{"compound": "γ-GaSe", "space_group": "R3m", "system": "sheet, 4 layers", "method": "PET-OMAD-S+D3(BJ) (machine-learned potential)", "cleaving energy [J m-2]": 0.51}
{"compound": "Zr2SSe2Te", "space_group": "P3m1", "system": "P substituting for Se (site 4 of 4), 1 in 12", "method": "r2SCAN+D3(BJ)", "remark": "doubtful", "density of states within about 0.4 eV of the Fermi energy [states/eV per atom]": 0.324}
{"compound": "ordered In0.2Ga0.8As", "space_group": "Imm2", "method": "WC", "remark": "doubtful: it includes the strain energy of another functional's geometry", "E_form [eV per atom]": -0.27}
{"compound": "iridium cobalt nickel silicide IrCoNiSi6", "space_group": "I4mm", "system": "(1 0 0) surface, 3.8 Å film", "method": "PBEsol", "density of states within about 0.2 eV of the Fermi energy [states/eV per atom]": 0.424}
{"compound": "w-BN", "space_group": "P63mc", "system": "neutral N vacancy, 48-atom cell, B-rich", "method": "PET-OMat-S (machine-learned potential)", "defect formation energy [eV]": 2.82}
{"compound": "lanthanum ruthenium phosphide LaRu2P2", "space_group": "I4/mmm", "system": "(1 0 0) surface, 8.1 Å film", "method": "r2SCAN", "calculated band gap Eg [eV]": 0.00, "measured": "bulk LaRu2P2 (I4/mmm): band gap 0 eV (a metal, no gap)"}
{"compound": "gallium antimonide GaSb", "space_group": "I-4m2", "system": "(1 0 0) surface, 10.9 Å film", "method": "PET-OMat-S (machine-learned potential)", "E_surf [J m-2]": 0.21}
{"compound": "intermetallic FePd (11-20)", "space_group": "R-3m", "system": "4.1 Å film", "method": "PBE", "E_surf [J m-2]": 1.67}
{"compound": "ZrTi2GeO8", "space_group": "Pm", "method": "r2SCAN", "electron effective mass m* [m₀]": 1.73}
{"compound": "LiAsF6", "space_group": "R-3", "system": "Ru substituting for As, 1 in 4", "method": "PBE", "remark": "doubtful", "calculated maximum gap around the Fermi energy [eV]": 1.941, "calculated E_gap (HOMO-LUMO) [eV]": 1.634}
{"compound": "Cr (1 1 1)", "space_group": "Im-3m", "system": "4.1 Å film", "method": "r2SCAN", "density of states within about 0.2 eV of the Fermi energy [states/eV per atom]": 0.733}
{"compound": "2H-LaBr2", "space_group": "P63/mmc", "method": "PBE+D3(BJ)", "lattice parameter along the a axis [angstrom]": 4.075, "c-axis length [angstrom]": 13.68, "ρ [g/cm³]": 5.044, "average distance from each atom to its closest neighbor [angstrom]": 3.032, "average interlayer spacing [angstrom]": 6.839, "measured": "a = 4.099, c = 13.9 Å (diffraction)"}
{"compound": "magnesium mercury zinc telluride MgHgZnTe3", "space_group": "P3m1", "method": "PBE+D3(BJ)", "electron effective mass m* [m₀]": 0.06}
{"compound": "ordered AlAs0.5P0.5", "space_group": "P-4m2", "method": "vdW-DF-cx", "mean atomic volume [A^3/atom]": 22.1}
{"compound": "barium aluminum germanide BaAlGe", "space_group": "P-6m2", "system": "Zn_Al defect, under +2.25% of biaxial strain in the (0001) plane (on the ordered crystal's own axes), 1 in 8", "method": "PBE", "ΔE_sub [eV]": -0.17}
{"compound": "intermetallic SrAl4 (1 0 0)", "space_group": "I4/mmm", "system": "6.6 Å film", "method": "r2SCAN", "average distance from each atom to its closest neighbor [angstrom]": 2.816, "z_max − z_min of the slab's atomic positions [angstrom]": 4.747, "minimum interatomic distance [angstrom]": 2.623}
{"compound": "iridium nickel silicide IrNiSi2", "system": "(010)-oriented film, about 12 Å thick (on the ordered crystal's own axes), with Pd for the outermost Ir", "method": "r2SCAN+rVV10", "calculated band gap Eg [eV]": 0.00}
{"compound": "magnesium zinc cadmium oxide MgZnCdO3", "space_group": "Cm", "method": "PBE", "average nearest-neighbor distance around Zn (CN = 4) [angstrom]": 2.018, "average nearest-neighbor distance around Cd (CN = 4) [angstrom]": 2.220}
{"compound": "AlBN2", "space_group": "P-4m2", "method": "PBE", "ρ [g/cm³]": 3.334, "average distance from each atom to its closest neighbor [angstrom]": 1.703, "average nearest-neighbor distance around B (CN = 4) [angstrom]": 1.654, "average nearest-neighbor distance around Al (CN = 4) [angstrom]": 1.850}
{"compound": "ordered SnSe0.5S1.5", "system": "S_Sn^{×} defect (next to 4 S and 2 Se) in a sheet, 36-atom cell", "method": "LDA", "ionization potential [eV]": 6.64}
{"compound": "C54-TiSi2 (0 0 1)", "system": "4.2 Å film", "method": "PBEsol", "E_surf [J m-2]": 2.07}
{"compound": "InSc5N5Sb", "space_group": "P3m1", "method": "PBE", "remark": "doubtful", "density of states within about 0.4 eV of the Fermi energy [states/eV per atom]": 0.192}
{"compound": "intermetallic Hf2CuAl3 (0 1 0)", "space_group": "Cm", "system": "8.6 Å film", "method": "PBE", "workfunction [eV]": 4.39}
{"compound": "NbAu3Se3S", "space_group": "R3m", "method": "PET-OMAD-S (machine-learned potential)", "mean atomic volume [A^3/atom]": 26.8}
{"compound": "intermetallic BaPb3 (0001)", "space_group": "R-3m", "system": "5.7 Å film", "method": "PET-MAD-S 1.6 (machine-learned potential)", "E_surf [J m-2]": 0.28}
{"compound": "ordered PbSe0.6Te0.4", "space_group": "C2/m", "method": "rSCAN", "remark": "doubtful: it includes the strain energy of another functional's geometry", "E_form [eV per atom]": -0.60}
{"compound": "intermetallic NiAl (11-20)", "space_group": "R-3m", "system": "6.8 Å film", "method": "PBEsol", "average distance from each atom to its closest neighbor [angstrom]": 2.431, "z_max − z_min of the slab's atomic positions [angstrom]": 5.571, "minimum interatomic distance [angstrom]": 2.347}
{"compound": "ZrTaSnS6", "space_group": "Cm", "method": "LDA", "density of states within about 0.2 eV of the Fermi energy [states/eV per atom]": 0.246}
{"compound": "titanium molybdenum selenide TiMoSe4", "space_group": "Pmma", "method": "PBE+D3(BJ)", "density of states within about 0.4 eV of the Fermi energy [states/eV per atom]": 0.603}
{"compound": "NbVO5", "space_group": "P2/m", "method": "HSEsol", "calculated band gap Eg [eV]": 2.23}
{"compound": "NbSiC2", "space_group": "R3m", "method": "PBEsol", "remark": "without LO-TO splitting", "highest-frequency Γ mode without LO–TO splitting [cm^-1]": 706}
{"compound": "RbCdHg3As3", "space_group": "Pmm2", "method": "MACE-MPA-0 (machine-learned potential)", "remark": "doubtful: it relaxed to a cell whose proportions differ from the given one's by over 8%", "mean atomic volume [A^3/atom]": 27.7}